First-principles data

Crystal	Symmetry	System	experiment	Method	Result
monoclinic ordered Ga0.5Al0.5Sb	C2/m, No. 12	(001) biaxial strain, ε = +2%	-	r2SCAN meta-GGA	a 6.710 angstrom; lattice parameter b 5.109 angstrom; unit-cell edge length c 6.482 angstrom; crystallographic density Dx 5.929 g cm⁻³; mean nearest-neighbour distance 2.857 angstrom; shortest Sb nearest-neighbour distance 2.835 angstrom
orthorhombic EuPtSn	Pnma, No. 62	-	-	PBE+U	a 7.640 angstrom; lattice parameter b 4.734 angstrom; unit-cell edge length c 8.094 angstrom
orthorhombic TiW2NbSi4	Pmm2, No. 25	-	-	DFT (PBE)	a 3.016 angstrom; lattice parameter b 7.782 angstrom; unit-cell edge length c 5.200 angstrom; crystallographic density Dx 8.444 g cm⁻³; mean nearest-neighbour distance 2.582 angstrom; shortest Si nearest-neighbour distance 2.556 angstrom
orthorhombic TaRuIrCo	Pmmm, No. 47	(100) biaxial strain, ε = -1.5%	-	r2SCAN meta-GGA	a 3.827 angstrom; lattice parameter b 3.746 angstrom; unit-cell edge length c 3.799 angstrom; crystallographic density Dx 16.26 g cm⁻³; mean nearest-neighbour distance 2.667 angstrom; shortest Ir nearest-neighbour distance 2.667 angstrom
rhombohedral PbBi6Te10	R-3m, No. 166	(0001) biaxial strain, ε = -1.5%	unstrained PbBi6Te10 (R-3m): a = 4.401, c = 102.538 Å (powder X-ray diffraction)	PBE+D3(BJ)	a 4.336 angstrom; unit-cell edge length c 103.5 angstrom; crystallographic density Dx 8.093 g cm⁻³; mean nearest-neighbour distance 3.100 angstrom; shortest Te nearest-neighbour distance 3.051 angstrom; maximum first-shell Te–neighbour separation r_max 3.231 angstrom
Rb4KNaAu2O2	P4/mmm	-3% biaxial strain in the (001) plane	-	DFT (PBEsol)	a 5.384 angstrom; unit-cell edge length c 9.724 angstrom; crystallographic density Dx 4.889 g cm⁻³; mean nearest-neighbour distance 2.737 angstrom; shortest K nearest-neighbour distance 2.619 angstrom; maximum first-shell K–neighbour separation r_max 2.619 angstrom
orthorhombic ordered Sc0.5In0.25Ga0.25N	Pmm2, No. 25	-	-	DFT (PBE)	a 3.208 angstrom; lattice parameter b 4.554 angstrom; unit-cell edge length c 6.320 angstrom; crystallographic density Dx 5.944 g cm⁻³; mean nearest-neighbour distance 2.213 angstrom; shortest Ga nearest-neighbour distance 2.184 angstrom
rhombohedral ordered Ge0.2Si0.8C	R3m, No. 160	-	-	rev-vdW-DF2	a 2.942 angstrom; unit-cell edge length c 47.14 angstrom; crystallographic density Dx 3.454 g cm⁻³; mean nearest-neighbour distance 1.785 angstrom
tetragonal La2Ag4MgIn	P4/mmm, No. 123	-	-	r2SCAN meta-GGA	a 5.076 angstrom; unit-cell edge length c 7.306 angstrom; crystallographic density Dx 7.485 g cm⁻³; mean nearest-neighbour distance 3.119 angstrom
hexagonal TiCoSi	P-62m, No. 189	(0001) biaxial strain, ε = -0.5%	-	DFT (PBE)	a 5.993 angstrom; unit-cell edge length c 3.732 angstrom; crystallographic density Dx 5.788 g cm⁻³; mean nearest-neighbour distance 2.409 angstrom; shortest Si nearest-neighbour distance 2.318 angstrom; maximum first-shell Si–neighbour separation r_max 2.612 angstrom
Sr2HfSnO6	C2/m	+1% biaxial strain in the (001) plane	-	DFT (PBE)	a 10.12 angstrom; lattice parameter b 5.860 angstrom; unit-cell edge length c 5.810 angstrom; crystallographic density Dx 6.766 g cm⁻³; mean nearest-neighbour distance 2.177 angstrom; shortest Hf nearest-neighbour distance 2.087 angstrom
WC-type niobium(III) nitride	-	-	a = 2.94, c = 2.79 Å (diffraction); NbN (δ, cubic, B1 (rock-salt), Fm-3m): density 8.47 g/cm³ (calculated from X-ray lattice constants)	DFT (PBEsol)	a 2.934 angstrom; unit-cell edge length c 2.855 angstrom; crystallographic density Dx 8.342 g cm⁻³; mean nearest-neighbour distance 2.215 angstrom; shortest Nb nearest-neighbour distance 2.215 angstrom; maximum first-shell Nb–neighbour separation r_max 2.215 angstrom
orthorhombic ordered In0.25Ga0.75Sb	Amm2, No. 38	-	-	r2SCAN meta-GGA	a 4.413 angstrom; lattice parameter b 8.835 angstrom; unit-cell edge length c 12.49 angstrom; crystallographic density Dx 5.531 g cm⁻³; mean nearest-neighbour distance 2.679 angstrom; shortest In nearest-neighbour distance 2.775 angstrom
NaAgO	I4/mmm	-2% uniaxial strain along [001]	unstrained NaAgO (I4/mmm): a = 9.52, c = 4.617 Å	DFT (PBE)	a 9.593 angstrom; unit-cell edge length c 4.599 angstrom; crystallographic density Dx 4.609 g cm⁻³; mean nearest-neighbour distance 2.163 angstrom; shortest Na nearest-neighbour distance 2.321 angstrom; maximum first-shell Na–neighbour separation r_max 2.406 angstrom
monoclinic Ge2SiN4	Pm, No. 6	under uniaxial strain of +1% in the [010] direction	-	DFT-LDA	a 7.830 angstrom; lattice parameter b 3.035 angstrom; unit-cell edge length c 7.840 angstrom; crystallographic density Dx 4.711 g cm⁻³; mean nearest-neighbour distance 1.776 angstrom; shortest Si nearest-neighbour distance 1.729 angstrom
tetragonal Sr6CN2Te	P4/mmm, No. 123	-	-	DFT (PBEsol)	a 5.010 angstrom; unit-cell edge length c 10.09 angstrom; crystallographic density Dx 4.548 g cm⁻³; mean nearest-neighbour distance 2.705 angstrom